Crystal & Symmetry & Theory & Remark & Result & lab value \\
\hline
Ruddlesden-Popper Ba$_{3}$S$_{7}$Zr$_{2}$ & P4$_{2}$/mnm, no. 136 & vdW-DF3-opt2 & - & cell length a 7.081 Å; lattice constant c 25.223 Å & a = 7.079, c = 25.437 Å (n=2 Ruddlesden-Popper, with octahedral rotation, single crystal, single-crystal X-ray diffraction) \\
C15 HfV$_{2}$ & - & r2SCAN+D4 & - & B$_{0}$ 119 GPa & bulk modulus = 117 GPa (sound velocity) \\
inverse Heusler CoFe$_{2}$Ga & - & vdW-DF3-opt2 & - & formation energy -0.1 eV atom⁻¹ & - \\
HgCr2S4 & Fd-3m & HSE06+D3 & D3 may have made this false & highest Γ-point phonon frequency including LO-TO splitting 405 cm^-1 & - \\
Ba3GeS5 & Pnma & GGA-PBEsol & - & average volume per atom 27 A^3/atom & volume = 27.49 Å³/atom (296 K, diffraction) \\
calomel (ClHg) & - & r2SCANh & the highest of several in any direction & ν$_{LO}$(Γ) 289 cm^-1 & - \\
CuMg$_{2}$ & Fddd, no. 70 & PBE+D3 & - & cell length a 5.169 Å; cell parameter along the b axis 8.859 Å; lattice constant c 18.007 Å & a = 5.29, c = 18.33 Å (on the paper's own axes) \\
trigonal LiNbO$_{3}$ & - & AM05 & - & calculated lowest direct bandgap 3.57 eV & smallest direct gap = 3.9 eV (single crystal, 298 K, direct transition) \\